Calculated properties

Within r2SCAN, Na8HfSi6O18 (R-3m) is found to have a volume of 12.2 Å3/atom.
La7Ni8InO16(O2)8 (No. 1) was studied in r2SCAN+U, where its volume equals 12.7 Å3/atom.
MgAl10O16 (No. 160) was studied in r2SCAN, where its volume equals 9.3 Å3/atom.
Within r2SCAN, Na4Bi3TaO12 (R-3) is found to have a volume of 14.0 Å3/atom.
Within r2SCAN, strontium metaborate (No. 60) is found to have a volume of 12.3 Å3/atom. Measurements on it find a volume of 12.26 Å³/atom (293 K, diffraction).
Within r2SCAN+rVV10, KBaMg3As3 (No. 129) is found to have a volume of 25.8 Å3/atom.
Ac2C2N (No. 12) was studied in r2SCAN+rVV10, where its volume equals 19.9 Å3/atom.
Li4HgCd3S6 (No. 101) was studied in r2SCAN+rVV10, where its volume equals 21.0 Å3/atom.
Bi3Ge3O11 (Pn-3) was studied in r2SCAN, where its volume equals 11.2 Å3/atom.
Within r2SCAN, RbSc3Th2Se6 (No. 164) is found to have a volume of 24.5 Å3/atom.
FrIr2B2 (I4/mmm) was studied in r2SCAN+rVV10, where its volume equals 20.8 Å3/atom.
Within r2SCAN, V2SiO4 (Imma) is found to have a volume of 10.0 Å3/atom.